First-principles data

CO2 (space group P43212) | PBEsol | volume per atom 8 Å³ per atom [observed: CO2 (Pa-3): volume 14.82 Å³/atom (150 K, diffraction)]
cubic perovskite CsCaBr3 (space group Pm-3m) | r2SCAN | volume per atom 37 Å³ per atom
HfTi₄N₅ (space group I4/m) | GFN1-xTB (tight binding) | volume per atom 9 Å³ per atom
Si₃C₂Ge (space group P3m1) | MACE-MPA-0 (machine-learned potential) | volume per atom 13 Å³ per atom
AlBNP (space group P3m1) | r2SCAN+rVV10 | volume per atom 13 Å³ per atom
Ge3Si3N8 (space group P-6), at 15 GPa | MACE-MPA-0 (machine-learned potential) | volume per atom 11 Å³ per atom
NaLi₂Te₃ (space group P6̄2m) | PBEsol | volume per atom 27 Å³ per atom
CuInSSe (space group R3m) | PET-MAD-S 1.6 (machine-learned potential) | volume per atom 23 Å³ per atom
K₂TaNbO₆ (space group R3m), -4.5% biaxial strain in the (11-20) plane | SevenNet-l3i5 (machine-learned potential) | volume per atom 13 Å³ per atom
Zn₄Te₃O (space group P4̄3m) | SevenNet-l3i5 (machine-learned potential) | volume per atom 25 Å³ per atom
Y₃Sc₂InN₆ (space group Cm), -1% biaxial strain in the (001) plane | PBEsol | volume per atom 13 Å³ per atom
B₄Si (space group R3̄m) | PET-OMat-S (machine-learned potential) | volume per atom 9 Å³ per atom
gamma-Nb₄N₃, +1% biaxial strain in the (001) plane | PBEsol | volume per atom 12 Å³ per atom
PbCdSeTe (space group R3m), -1.6% uniaxial strain along [0001] | LDA | volume per atom 27 Å³ per atom
NbRu₄MoC₆ (space group P6̄m2) | MACE-MPA-0 (machine-learned potential) | volume per atom 10 Å³ per atom
Sc₃InN₄ (space group Pm3̄m) | r2SCAN | volume per atom 12 Å³ per atom
K₄SnO₄ (space group P1̄) | MACE-MPA-0 (machine-learned potential) | volume per atom 21 Å³ per atom [observed: volume 19.83 Å³/atom (diffraction)]
LiAlC2O6 (space group R-3) | BLYP | volume per atom 9 Å³ per atom
LiSbZr₂O₆ (space group P4/mmm) | SevenNet-0 (machine-learned potential) | volume per atom 14 Å³ per atom
GaAlNP (space group P3m1), +1.2% uniaxial strain along [11-20] | PBE | volume per atom 16 Å³ per atom
BaCaTi₂O₆ (space group Pm), at 8 GPa | PET-OMat-S (machine-learned potential) | volume per atom 12 Å³ per atom
Ta₂Nb₂Se₅Te₃ (space group P3m1) | PBE+D3(BJ) | volume per atom 23 Å³ per atom
cubic PbHfO₃ (space group Pm3̄m), started as Pmmm | PBEsol | volume per atom 14 Å³ per atom [observed: PbHfO3 (Pbam): volume 13.97 Å³/atom (diffraction)]
TiWSi₄ (space group Amm2) | TPSS | volume per atom 14 Å³ per atom